DFT results

Task: estimate the r²SCAN+rVV10 result for cubic CdS(100)/AgIn5Se8(001).
Answer: work of separation 0.741 J m⁻², minimum distance across the interface d_min 2.44 Å and dipole potential step across the interface 0.773 eV

Task: estimate the r²SCAN+rVV10 result for Pb(110)/rhombohedral GeTe(11-20).
Answer: minimum distance across the interface d_min 2.93 Å and dipole potential step across the interface -0.663 eV

Task: estimate the HSE06 + SOC result for InxAl1−xAs (x = 0.875)/In0.625Al0.375As0.6875Sb0.3125, strained to In0.875Al0.125As (001).
Answer: electron barrier from In0.875Al0.125As into In0.625Al0.375As0.6875Sb0.3125 0.437 eV, hole barrier from In0.875Al0.125As into In0.625Al0.375As0.6875Sb0.3125 -0.212 eV, calculated band gap of In0.875Al0.125As 0.567 eV and calculated band gap of In0.625Al0.375As0.6875Sb0.3125 0.791 eV

Q: What does r²SCAN give for Pt3Al/a-HfO2 (remark: a learned potential made the glass)?
A: The work function of the metal surface exposed by separating the interface is 4.90 eV and the unrelaxed work of separation is 2.02 J m⁻².

Q: What does r²SCAN+rVV10 with HSE06 band edges give for Fm-3m NiSi2(111) on P63/mmc BN(0001) (remark: this method failed a lab check: a barrier's change between two metals on one substrate)?
A: The n-type Schottky barrier is 3.17 eV and the p-type Schottky barrier is 2.35 eV.

Task: estimate the r²SCAN+rVV10 with HSE06 band edges result for Fe(110) on ZnGa2O4(001) (spinel structure).
Answer: n-type Schottky barrier 0.856 eV

Q: What does r²SCAN+rVV10 with HSE06 band edges give for the SrSn2As2(0001)/BaSnF6(11-20) interface (remark: this method failed a lab check: a barrier's change between two metals on one substrate)?
A: The n-type Schottky barrier is 0.409 eV and the p-type Schottky barrier is 7.34 eV.

Q: What does r²SCAN+rVV10 give for I41/amd WB(001) on Fm-3m HfN(100), fit 2?
A: The work of separation is 3.11 J m⁻², the minimum distance across the interface d_min is 2.28 Å and the ΔΦ (WB relative to HfN) is 2.47 eV.

Task: estimate the r²SCAN result for TiTaC (Imma).
Answer: mass density 9.92 g/cm³, energy above the convex hull of competing phases 90 meV atom⁻¹, E_coh 7.40 eV per atom and density of states at the Fermi level 0.64 per eV per atom

Task: estimate the r²SCAN+rVV10 with HSE06 band edges result for Sb2Te3(0001)/Bi2Te3(0001).
Answer: hole barrier from Sb2Te3 into Bi2Te3 0.513 eV and electron barrier from Bi2Te3 into Sb2Te3 0.463 eV

Measurements on TiRhAs (Pnma) find a volume of 14.88 Å³/atom (diffraction).
Task: estimate the r²SCAN result for orthorhombic TiRhAs (titanium rhodium arsenide) (Pnma, orthorhombic).
Answer: cell volume per atom 15 Å^3/atom

Q: What does r²SCAN give for Be/a-SiO2 (remark: a learned potential made the glass)?
A: The effective work function is 3.78 eV, the work function of the metal surface exposed by separating the interface is 4.36 eV and the unrelaxed work of separation is 1.83 J m⁻².